First-principles data

Within MS1, tetragonal LiNi5 (#123) is found to have a D(E) averaged from about 0.2 eV below to about 0.2 eV above E_F of 0.812 states/eV per atom, a spin polarization around the Fermi energy of -65.72 % and a maximum site-projected spin moment of 0.791 Bohr magnetons.
orthorhombic Rb4HI3 (#65) was studied in RS-DDH, where its calculated bandgap energy equals 5.73 eV.
Within r2SCAN+SOC, Na2In2S3Se (C2) is found to have an electron effective mass m* of 0.28 mₑ.
Within r2SCAN, orthorhombic Sn2Hf (#63) is found to have an a of 4.130 Å, a lattice constant b of 15.71 Å, a c of 4.201 Å, a density of 10.14 g/cm3, an average nearest-neighbor distance of 2.970 Å and a distance from tin to the closest atom in its first coordination shell of 2.946 Å.
Within r2SCAN, cubic NiCo3Si8 (#221) ((110) in-plane biaxial strain of +1.5%) is found to have a density of 4.979 g/cm3, an average nearest-neighbor distance of 2.307 Å, a distance from cobalt to the closest atom in its first coordination shell of 2.303 Å, a maximum first-shell bond length around cobalt of 2.321 Å and an out-of-plane strain normal to (110) of -1.291 %.
tetragonal CoRuLaB2 (#119) was studied in r2SCAN, where its a equals 3.791 Å, its c equals 10.14 Å, its density equals 7.300 g/cm3 and its average nearest-neighbor distance equals 2.273 Å.
rhombohedral ordered Sn0.25Ge0.125Si0.625 (#160) was studied in HISS, where its average volume per atom equals 23.4 A^3/atom.
Within AM05, tetragonal Al3Ir4Ti (#139) is found to have a D(E) averaged from about 0.2 eV below to about 0.2 eV above E_F of 0.304 states/eV per atom.
tetragonal AlGaScN3 (#107) (-1.6% uniaxial deformation along [001]) was studied in PET-OMat-S (machine-learned potential), where its average volume per atom equals 10.0 A^3/atom.
BaOCl (C2/m) was studied in r2SCAN+rVV10 (remark: doubtful: it includes the strain energy of another functional's geometry), where its enthalpy of formation equals -2.54 eV/atom.
Experiment gives In2SrP2 (P63/mmc) a volume of 25.86 Å³/atom (90 K, diffraction). rhombohedral In2SrP2 (#166) was studied in LDA, where its average volume per atom equals 24.9 A^3/atom.
orthorhombic VTi2Si3 (#38) (at p = 8 GPa) was studied in r2SCAN+D3(BJ)-ATM, where its average volume per atom equals 13.1 A^3/atom.
2H-CuScO2 (#194) (uniaxial [0001] strain of +2%, laterally clamped) was studied in PBEsol, where its static dielectric constant ε_0 equals 14.2.
orthorhombic Al2PBi (#26) was studied in r2SCAN, where its density equals 4.753 g/cm3, its average nearest-neighbor distance equals 2.474 Å, its a equals 4.151 Å, its lattice constant b equals 7.230 Å, its c equals 6.845 Å and its avg. NN distance at the Bi site (4 neighbors) equals 2.712 Å.
LaLu2In (P4/mmm) was studied in HSE12s, where its lowest zone-centre optic mode frequency (negative when imaginary) equals 67.30 cm⁻¹.
TiMoCu (P4/nmm) was studied in HSE06, where its average volume per atom equals 14.5 A^3/atom.
Within PBEsol, alpha-ThSi2-type lanthanum digermanide (#141) (+1% uniaxial deformation along [001]) (remark: doubtful) is found to have a D(E) averaged from about 0.2 eV below to about 0.2 eV above E_F of 0.379 states/eV per atom.
orthorhombic CdSrBaP2 (#36) was studied in PBEsol, where its K_0 equals 46 GPa.
orthorhombic Ga3Rh3W2VTi3 (#44) was studied in PBEsol (remark: not the ground state), where its net magnetic moment μ equals 0.34 Bohr magnetons per atom.
monoclinic VP2 (vanadium diphosphide) (#12) (uniaxial [001] strain of +1.6%, laterally clamped) was studied in PBEsol+DMFT, where its largest long-lived d-shell local moment in the paramagnetic state equals 0.059 Bohr magnetons, its largest instantaneous d-shell magnetic moment equals 1.794 Bohr magnetons and its QP mass enhancement equals 1.163.
LaMo2Ge2C (P4/mmm) was studied in PBEsol, where its K_0 equals 170 GPa.
orthorhombic Hf3ScN4 (#65) was studied in PBEsol, where its total EPC strength λ equals 0.545 and its electron MFP at room temperature equals 7.506 nm.
Measurements on BN (hexagonal (layered), P63/mmc) find a smallest direct gap of 6.42 eV (film, 300 K, photocurrent excitation spectroscopy). Within PBE0, BN (Fmm2) (at 1 GPa) is found to have a calculated minimum direct band gap of 6.661 eV.
trigonal SnPb5S4Se2 (#164) was studied in PBEsol (remark: without LO-TO splitting), where its top zone-centre optical mode equals 225 cm⁻¹.